Computed values

Within LDA, SnGeSe2 [Pmn2_1] (+3.6% biaxial strain in the (010) plane) is found to have a calculated band gap of 0.77 eV.
Within r²SCAN, Li2N2S3O3 [C2] (-1% uniaxial strain along [100]) is found to have a calculated band gap of 0.72 eV.
Within revTPSS, SnSiO4 [Cmmm] (-1.2% biaxial strain in the (010) plane) is found to have a calculated band gap of 2.33 eV.
Bi2Pt [P31m] (-4.5% biaxial strain in the (0001) plane) was studied in r²SCAN, where its calculated band gap equals 0.00 eV. Measurements on unstrained Bi2Pt (trigonal layered, P31m) find a band gap of 0 eV (metallic, no gap).
SnAu2In [F-43m] was studied in LDA (VWN), where its calculated band gap equals 0.00 eV.
ZnMgO2 [R-3m] was studied in PBEsol, where its calculated band gap equals 2.55 eV. Experimentally, ZnMgO2 (alloy, P63mc) has a band gap of 4.5 eV (film).
Within r2SCAN+D3(BJ), Hf4N3 [I4/mmm] is found to have a calculated band gap of 0.00 eV.
A two-dimensional crystal of MoV2O8 (+0.5% uniaxial strain along a shortest lattice vector) was studied in rSCAN, where its calculated band gap equals 1.55 eV.